rhombohedral TaTiSi2 in R-3m, rhombohedral
functional: PET-OMat-S (machine-learned potential)
volume: 16.8 Å³ per atom

GaBNSb in R3m, neutral H interstitial, 28-atom cell, from the pure elements
functional: SevenNet-l3i5 (machine-learned potential)
remark: doubtful: it includes the strain energy of another functional's geometry
defect formation energy: 0.22 eV

tetragonal In2AlAs3(100) in I-4m2, tetragonal, slab thickness = 6.3 Å
functional: r2SCAN
theoretical smallest direct gap: 1.082 eV

rock-salt ScN(001) in Fm-3m, cubic, slab thickness = 13.6 Å
functional: PBE
work function: 3.56 eV

wurtzite InN(11-20), slab thickness = 7.2 Å
functional: PBE
surface energy: 1.24 J/m²

orthorhombic CoRuNi3Si10 in Imm2, orthorhombic
functional: PBEsol
density of states within about 0.4 eV of the Fermi level: 0.230 states/eV per atom
energy of mixing from Co2Ni3Si10 and Ru2Ni3Si10 in the Immm structure: -0.161 meV/atom

FeRu3, film, in (0001) orientation,, thickness ~8 Å, Rh replacing the outermost Fe atoms
functional: PBEsol
remark: doubtful
mean distance to the nearest neighbour: 2.540 Å
height between the outermost atoms: 6.352 Å
distance from a replaced site to the nearest atom of the rest of the film: 2.611 Å

hexagonal CaCuP in P63/mmc, hexagonal
functional: PBE
lattice constant a: 4.049 Å
lattice constant c: 7.933 Å
density: 3.968 g/cm³
mean distance to the nearest neighbour: 2.581 Å
shortest distance between two atoms: 2.338 Å
expt.: a = 4.06, c = 7.811 Å (powder XRD)

monoclinic YScNb2O8 in P2, monoclinic, neutral Nb interstitial, 24 atoms/cell
functional: SCAN
net spin moment of the cell: 1 μB
largest spin moment on one atom: 0.425 μB

TaNiB2, film, in (001) orientation,, thickness ~8 Å, Pd replacing the outermost Ni atoms
functional: PBEsol
density of states within about 0.2 eV of the Fermi level: 0.517 states/eV per atom

marcasite-type OsP2(010), slab thickness = 8.8 Å
functional: PBEsol
remark: doubtful
work function: 5.23 eV

SnGe3 in P63mc
functional: WC
density of states within about 0.4 eV of the Fermi level: 0.080 states/eV per atom

tetragonal IrCoAl2 in P4/mmm, tetragonal, neutral antisite Ir on the Al sublattice, 32 atoms/cell
functional: PBEsol
density of states within about 0.4 eV of the Fermi level: 0.465 states/eV per atom
spin polarisation near the Fermi level: -1.04 %
net spin moment of the cell: 3.215 μB
largest spin moment on one atom: 0.516 μB

trigonal Cd4Mg3HgS4Se4 in P3m1, trigonal
functional: PBEsol
mean electron mass: 0.13 electron masses

NiAl2 in P-3m1, Cd substituting for Al, 25% Cd
functional: LDA+SOC
density of states within about 0.4 eV of the Fermi level: 0.485 states/eV per atom

hexagonal Hf2Ru2AsP in P-6, hexagonal, Ge substitutional on As (next to 6 Hf and 3 Ru), 1 out of 6
functional: LDA
density of states within about 0.4 eV of the Fermi level: 0.477 states/eV per atom